Compound  Symmetry  System  Theory  Calculated band gap [eV]  experiment
L10 PdFe  P4/mmm  -  r2SCAN+rVV10  0.00  -
HfO2 (hafnium oxide)  P6422, No. 181  at 2 GPa  HSE06@PBE  6.11  HfO2 (monoclinic, P21/c) at ambient pressure: band gap 6.0 eV (approximate)
VTaSe5  I4mm, No. 107  at 4 GPa  LDA  0.00  -
AlBN2  P3m1, No. 156  -  PBE0@PBE  6.17  -
wurtzite zinc selenide  P63mc, No. 186  -  HSEsol  2.16  band gap 2.83 eV (wurtzite)
NbBaO3  Pm-3m, No. 221  at 20 GPa  r²SCAN  0.00  -
NiCo6Ru  Pm, No. 6  -  TPSS  0.00  -
Ta2PdS6  -  sheet, +1.5% biaxial strain in its plane  PBE  0.00  -
paraelectric lithium tantalate  -  -  r2SCAN+rVV10  3.79  LiTaO3 (R3c): band gap 4.71 eV (UV absorption edge)
Sn2SrPbO6  P4/mmm, No. 123  -  r²SCAN  2.24  -
ordered KCaAs0.5Sb0.5  P4mm, No. 99  -  GW (G₀W₀@PBE)  1.90  -
MoNbSnSe6  P3m1, No. 156  at 2 GPa  vdW-DF-cx  0.00  -
ordered In0.5Ga0.5Se  P-6m2, No. 187  -  PBE+D3(BJ)  0.47  -
Mo2Zr3N5  R-3m, No. 166  at 4 GPa  PBEsol  0.00  -
Ti4CN3  Pm-3m, No. 221  -  PBE  0.00  -
TiAsCl  P3m1, No. 156  -  HSE06  1.21  -